Calculated properties

Compound & Symmetry & System & lab value & Theory & Remark & Result \\
\hline
alpha-quartz GeO2 & P3221 & -0.75% uniaxial strain along [1-100] & unstrained GeO2 (P42/mnm): static permittivity 14.5 (single crystal, in the basal plane, infrared reflectance) & DFT (PBEsol) & - & low-frequency dielectric constant 6 \\
Ga2Al2Sb3As & R3m & - & - & PET-OMAD-S (machine-learned potential) & - & frequency of the lowest Γ-point optical mode (negative values denote imaginary frequencies) 38.77 cm⁻¹ \\
MnFe2Ni9 & P4/mmm & - & - & SevenNet-l3i5 (machine-learned potential) & without LO-TO splitting & highest optical phonon frequency at Γ 273 cm⁻¹ \\
Mg2GeSiO6 & Cc & +3.6% uniaxial strain parallel to [010] & - & SevenNet-l3i5 (machine-learned potential) & - & mean atomic volume 12 Å³ per atom \\